Calculated properties

PET-MAD-S 1.6 (machine-learned potential) run on NbIrSi (space group F4̄3m, #216) finished: formation energy = -0.77 eV/atom
HSE run on Na3Ca3AsSb2 (space group P-62m) finished: formation energy = -0.91 eV/atom
GGA-PBEsol run on NaScSeTe (space group I2₁2₁2₁, #24) finished: formation energy = -1.14 eV/atom
WC run on Mg₃Y₂Sc (space group P4/mmm, #123) finished: formation energy = -0.07 eV/atom
HSE run on RbSnAs (space group R3m) finished: formation energy = -0.40 eV/atom
rev-vdW-DF2 run on CaLaAsS (space group R3m) (remark: doubtful: it includes the strain energy of another functional's geometry) finished: formation energy = -1.88 eV/atom
r²SCAN+rVV10 run on TcPd₂PtO₆ (space group Cmmm, #65) (remark: doubtful: it includes the strain energy of another functional's geometry) finished: formation energy = -0.77 eV/atom
rev-vdW-DF2 run on InSbGeTe₄ (space group R3m, #160) (remark: doubtful: it includes the strain energy of another functional's geometry) finished: formation energy = -0.16 eV/atom
BEEF-vdW run on ordered In₀.₅Ga₀.₅At₃ (space group C2, #5) finished: formation energy = -0.55 eV/atom
SOGGA run on chalcopyrite LGSe (remark: doubtful: it includes the strain energy of another functional's geometry) finished: formation energy = -0.84 eV/atom
revTPSS run on ScRhPt2 (space group P4/mmm) finished: formation energy = -0.90 eV/atom
RPA@r²SCAN run on ZrPdGa (space group P6̄m2, #187) finished: formation energy = -0.77 eV/atom
GAM run on Cd₂HgBe₂S₅ (space group R3m, #160) finished: formation energy = -0.26 eV/atom
r²SCAN run on wurtzite BeS (space group P63mc) finished: formation energy = -1.23 eV/atom; vs experiment: BeS (F-43m): formation enthalpy = -233 kJ/mol (298 K, thermochemical tables)
SevenNet-0 (machine-learned potential) run on ZnHOF (space group Pmn2₁, #31) finished: formation energy = -1.65 eV/atom
PET-OMAD-S (machine-learned potential) run on In₂Al₂As₃P (space group Amm2, #38) finished: formation energy = -0.32 eV/atom
PET-OMAD-S+D3(BJ) (machine-learned potential) run on BeZn₃S₄ (space group P3m1, #156) finished: formation energy = -0.91 eV/atom
GGA-PBEsol run on HgWN2 (space group P63/mmc) finished: formation energy = 0.03 eV/atom
GGA-PBEsol run on PbGe₃Si₈ (space group P3m1, #156) finished: formation energy = 0.13 eV/atom
r²SCAN run on AlSe (space group P63/mmc) (remark: doubtful: it includes the strain energy of another functional's geometry) finished: formation energy = -0.35 eV/atom
HSE run on ordered Ba₀.₇₅Ca₀.₂₅ (space group P6̄m2, #187) finished: formation energy = 0.05 eV/atom
GGA-PBEsol run on Mg₂RuInGa₂ (space group C2/m, #12) finished: formation energy = -0.19 eV/atom
r²SCAN run on ordered In₀.₅Ga₀.₅Bi (space group P3m1, #156) finished: formation energy = -0.03 eV/atom
GGA-PBEsol run on AlCo2Ga (space group Fm-3m) finished: formation energy = -0.48 eV/atom
optB86b-vdW run on TiTa₄NbC₆ (space group P3m1, #156) finished: formation energy = -0.74 eV/atom
optPBE-vdW run on SrAu₂Al₂ (space group I4/mmm, #139) finished: formation energy = -0.70 eV/atom
HSE run on CaCrMnP2 (space group I-4m2) (remark: doubtful: it relaxed to a cell whose proportions differ from the given one's by over 8%) finished: formation energy = -0.55 eV/atom
PET-OMat-S (machine-learned potential) run on In4BPAs4 (space group Imm2) finished: formation energy = 0.01 eV/atom
r²SCAN run on TiSn₃C₄ (space group P3m1, #156) finished: formation energy = 0.46 eV/atom
SevenNet-0 (machine-learned potential) run on Ba₃Sr₃O₂S₄ (space group Cm, #8) finished: formation energy = -2.22 eV/atom
PET-MAD-S 1.6 (machine-learned potential) run on InGa₄AlSb₆ (space group P3m1, #156) finished: formation energy = -0.22 eV/atom
optPBE-vdW run on RbKCu₂Se₂ (space group P3̄m1, #164) finished: formation energy = -0.74 eV/atom